compound  symmetry  functional  result  experimental value
BaGa2O4  P6322  r2SCAN  V/N 15.9 Å³/atom  -
YbThB4C4  P4/m  r2SCAN  E_f -0.47 eV atom⁻¹  -
tetragonal HfO2  P4/nmm  PBE  calculated band gap 3.12 eV  HfO2 (phase not stated): band gap 5.65 eV (indirect)
hexagonal CdNa2Si  P63/mmc  r2SCAN  V/N 24.8 Å³/atom  -
Lu2O2IF  P4/nmm  HSEsol  total magnetic moment per atom 0.00 μ_B/atom  -
orthorhombic CrYS3  Pnma  r2SCAN+rVV10  mass density 4.18 g/cm^3; formation energy with respect to competing phases 8 meV atom⁻¹; cohesive energy 5.20 eV atom⁻¹  -
LiLaTiO4  I-4  HSE06  calculated smallest valence-to-conduction band separation at the same k-point 5.78 eV  -
orthorhombic LiSi2N3  Cmc21  r2SCAN  calculated band gap 5.75 eV  optical gap 6.4 eV (the energy of exciton creation, at an unstated temperature, by diffuse reflectance)